First-principles data

According to MS-B86bl, the Rh3Y2Zr (10-10) surface (P-3m1, no. 164) (4.1 Å film) has an E_vac − EF of 2.83 eV.
At the hybrid DFT (HSE06) level, a neutral Se vacancy (V(Se)) (next to 1 Cd, 1 Hg and 2 Pb) in Cd2Hg2PbSe5 (P1, no. 1) (30-atom cell) shows a calculated widest gap in the density of states around EF of 0.890 eV and a calculated energy of the lowest unoccupied state relative to the highest occupied state of 0.890 eV.
At the DFT (r2SCAN) level, a neutral Au-on-Na antisite defect (Au(Na)) (6-fold site) in AuNa2Sn3 (P63/mmc, no. 194) (24-atom cell, from the pure elements) shows a defect formation enthalpy ΔHf of 1.53 eV.
At the DFT (PBEsol) level, a neutral Sn-on-S antisite defect (Sn(S)) (site 4 of 4) in Pt2S8SnTi (P2/m, no. 10) (24-atom cell) shows a largest local magnetic moment (spin contribution) of 0.000 μB.
Measurements on AlCaFO4Si (C2/c) find a = 6.438 Å (295 K, powder XRD, on the paper's own axes). According to DFT (r2SCAN), titanite-type AlCaFO4Si has a cell length a of 6.445 Å, a cell length b of 8.503 Å and a unit-cell edge length c of 6.923 Å.
According to optB88-vdW, the Nb3Pd2 (101) surface (I4/mmm, no. 139) (5.5 Å film) (remark: doubtful: it includes the strain energy of another functional's geometry) has a surface energy γ of 2.27 J/m2.
According to hybrid DFT (HSE06), neutral interstitial F (F(i)) in CaGa4O8Sr (Imm2, no. 44) (28-atom cell) has a largest displacement of a host atom of 0.750 Å.
At the hybrid DFT (HSE06) level, a (110) film of Co2ZnSi (about 11 Å thick (on the ordered crystal's own axes), with Ni for the outermost Co) shows a calculated band-gap energy of 0.00 eV.
According to PBEsol+DMFT, Na on the Pt site (Na(Pt)) in L12 CoPt3 (1 in 24) has a maximum PM-phase persistent d-shell moment of 1.647 μB and a highest instantaneous on-site magnetic moment of the d electrons of 1.930 μB.
At the r2SCAN+D3(BJ)-ATM level, a neutral Rb vacancy in Rb2AsOF5 (I4mm) (36-atom cell, from the pure elements) shows a defect formation enthalpy ΔHf of 5.99 eV.
According to WC, Pb3SSe2 (Cmcm, no. 63) (remark: doubtful: it includes the strain energy of another functional's geometry) has a ΔH_mix relative to PbS (P63/mmc) and PbSe (P63/mmc) of 4.932 meV atom⁻¹.
At the r2SCAN+D3(BJ) level, Ni2Se3Te (C2/m, no. 12) shows a cell length a of 9.989 Å, a cell length b of 7.228 Å, a unit-cell edge length c of 8.019 Å, a mass density of 7.064 g cm⁻³, a nearest-neighbor distance averaged over all atoms of 2.411 Å and a lattice angle β of the conventional cell of 128.5 degrees.
At the DFT (PBEsol) level, the BaIn5Y4 (101) surface (P4/mmm, no. 123) (11.1 Å film) shows a calculated band-gap energy of 0.00 eV.
According to DFT (PBEsol), the Fe2MnNi2 (0001) surface (R-3m, no. 166) (12.0 Å film) has a magnetic moment per atom of 1.71 μB per atom.
According to SevenNet-l3i5 (machine-learned potential), the BaPtTe (11-20) surface (P63/mmc, no. 194) (6.9 Å film) has a surface energy γ of 0.52 J/m2.
According to HISS, a two-dimensional (2D) nanosheet of BaBi2F12 (P-1, no. 2) (2 layers) has a CBM effective mass of 1.11 mₑ.